First-principles data

- NiO (R-3m), -2% uniaxial strain along [1-100]: PBEsol+SOC largest local spin magnetic moment μ_spin 1.255 μB, maximum absolute local orbital moment 0.120 μB; vs observed: unstrained NiO (NaCl type, rhombohedrally distorted, R-3m): ordered moment = 1.8 μB (for Ni)
- NiRhF6 (R-3): r2SCAN+SOC largest local spin magnetic moment μ_spin 1.785 μB, maximum absolute local orbital moment 0.079 μB
- CaVO3 (Cmcm): HSE06 hybrid DFT largest local spin magnetic moment μ_spin 0.788 μB
- vanadium(II) bromide (P-3m1): DD-r2SCANH largest local spin magnetic moment μ_spin 2.742 μB
- FeAsS4 (C2/m): HSE06 hybrid DFT (remark: not the ground state) largest local spin magnetic moment μ_spin 1.246 μB
- wurtz-stannite MnCu2SiS4: r2SCAN meta-GGA largest local spin magnetic moment μ_spin 4.320 μB; vs observed: ordered moment = 4.1 μB (for Mn, give or take 0.1, at 2 K, by neutron diffraction, on a powder)
- ilmenite-type nickel titanate, [1-100] axis strained uniaxially by +1.5%: r2SCAN0 (remark: not the ground state) largest local spin magnetic moment μ_spin 1.767 μB; vs observed: unstrained NiTiO3 (R-3): ordered moment = 2.3 μB (for Ni, neutron diffraction)
- alpha-oxygen (O), 3 GPa: r2SCAN meta-GGA largest local spin magnetic moment μ_spin 0.830 μB
- Cs2NiF5 (P4/mmm): DFT (PBEsol) largest local spin magnetic moment μ_spin 0.591 μB
- WRu (Pm-3m), on the lattice of TiRu: DFT-LDA (remark: doubtful) largest local spin magnetic moment μ_spin 0.000 μB
- LaMnSbO6 (P312), -3% biaxial strain in the (10-10) plane, other dimensions held: r2SCAN meta-GGA largest local spin magnetic moment μ_spin 2.596 μB, E_strained − E_unstrained 26.13 meV atom⁻¹, mean in-plane normal stress in the tension-positive convention -11.22 GPa
- CeAgGe (P6_3mc): DFT (PBEsol) largest local spin magnetic moment μ_spin 0.803 μB; vs observed: ordered moment = 1.6 μB (for Ce, neutron powder diffraction)
- GdScO2 (R-3m), at 12 GPa: SCAN+rVV10 largest local spin magnetic moment μ_spin 6.834 μB
- CuMn2As2O8 (P-1): r2SCAN+rVV10 largest local spin magnetic moment μ_spin 4.300 μB
- TiVBr6 (P-31m): HISS largest local spin magnetic moment μ_spin 2.519 μB
- TbAgTe2 (P-42_1m): r2SCANh largest local spin magnetic moment μ_spin 6.009 μB
- Na2RuClBr5 (I4mm): HSE06 hybrid DFT largest local spin magnetic moment μ_spin 1.503 μB
- LaNiO4 (P-1), [001] axis strained uniaxially by -2%: HSE06 hybrid DFT largest local spin magnetic moment μ_spin 0.872 μB, E_strained − E_unstrained 2.074 meV atom⁻¹, tension-positive uniaxial stress -2.451 GPa
- Cd2MnS3 (P63mc), on the lattice of Cd2ZnS3: vdW-DF-cx largest local spin magnetic moment μ_spin 4.605 μB
- CoSnCl5F (P1), 1 GPa: DFT (PBEsol) largest local spin magnetic moment μ_spin 2.427 μB
- RbFeS2 (C2/c): GAM largest local spin magnetic moment μ_spin 3.279 μB; vs observed: ordered moment = 1.83 μB (for Fe, moment slightly tilted from chain axis)
- NiC2N2SeS (Cm): AM05+U+SOC largest local spin magnetic moment μ_spin 1.587 μB, maximum absolute local orbital moment 0.183 μB
- potassium hexafluoroosmate(V) (R-3): DFT (PBEsol) largest local spin magnetic moment μ_spin 1.587 μB
- VMoSe4 (P-6m2): r2SCAN meta-GGA largest local spin magnetic moment μ_spin 1.120 μB
- AgFe2IO6 (R3): r2SCAN+rVV10 largest local spin magnetic moment μ_spin 3.881 μB
- Ag2RuBr6 (R-3): optB88-vdW largest local spin magnetic moment μ_spin 1.034 μB
- Na2MoF5 (P4/mmm): DFT-LDA (remark: not the ground state) largest local spin magnetic moment μ_spin 1.946 μB
- La2FeAlO6 (I4/m), +1.5% biaxial strain in the (001) plane: HLE17 (remark: not the ground state) largest local spin magnetic moment μ_spin 4.004 μB
- Mn3Pb (Fm-3m): DFT (PBEsol) (remark: not the ground state) largest local spin magnetic moment μ_spin 2.747 μB
- MgVO3 (Cmcm): PBEsol+U largest local spin magnetic moment μ_spin 1.038 μB
- Na2MnSnS4 (I-4): r2SCAN meta-GGA largest local spin magnetic moment μ_spin 4.328 μB
- La6IrO12 (R-3), [0001] axis strained uniaxially by +1.6%: r2SCAN meta-GGA largest local spin magnetic moment μ_spin 1.401 μB, E_strained − E_unstrained 1.917 meV atom⁻¹, tension-positive uniaxial stress 2.338 GPa